Simulation summary

compound & space group & theory & result & measured \\
\hline
Li2CdI4 & C2/m & HSE06 & calculated lowest direct bandgap 3.295 eV & - \\
orthorhombic Li3Zr3PdPt2Ga3 & Imm2 & GW (G0W0@PBEsol) & calculated bandgap energy 1.40 eV & - \\
chalcostibite CuSbS2 & - & PET-OMat-S (machine-learned potential) & average lattice thermal conductivity at 300 K 2.466 W/(m K); mean κ_lat of the monoisotopic crystal at T = 300 K 2.473 W/(m K) & thermal conductivity 1.5 W/(m K) (300 K) \\
rhombohedral HgHfN2 & R-3m & SOGGA & calculated lowest direct bandgap 1.363 eV & - \\
orthorhombic MgZn2SeTe2 & Imm2 & r²SCAN & static k value 9.3 & - \\
cubic perovskite CsMgCl3 & - & B3PW91 & lowest optical-branch frequency at the BZ center (negative for an imaginary mode) 77.89 cm⁻¹ & - \\
tetragonal AlCoB & P4/nmm & SCAN & density of electronic states g(E) within roughly 0.2 eV on either side of the Fermi level 0.344 states/eV per atom & - \\
trigonal RhCuAl & P-3m1 & HSE06 & density of electronic states g(E) within roughly 0.2 eV on either side of the Fermi level 0.417 states/eV per atom & - \\
orthorhombic Ba4SeS2Te & Pmmm & GGA-PBEsol & static k value 18.4 & - \\
tetragonal HfZr3Ta4N4 & I4mm & r2SCAN+SOC & density of electronic states g(E) within roughly 0.4 eV on either side of the Fermi level 0.420 states/eV per atom; mixing energy relative to ZrTaN and HfTaN in the P4/nmm structure 1.049 meV/atom & - \\
LaAgMg3In2 & P-4m2 & GGA-PBEsol & density of electronic states g(E) within roughly 0.4 eV on either side of the Fermi level 0.481 states/eV per atom; G_VRH 32.37 GPa; Hill Young's modulus EH 80.36 GPa; Γ-point frequency of the computational cell's topmost phonon branch 238.2 cm⁻¹; mixing energy relative to LaAgIn5 and LaAgMg5 in the P4/mmm structure -89.61 meV/atom; VRH Poisson's ratio 0.241 & - \\
monoclinic NaTlFe2S4 & C2 & PBE0 & calculated bandgap energy 2.62 eV & - \\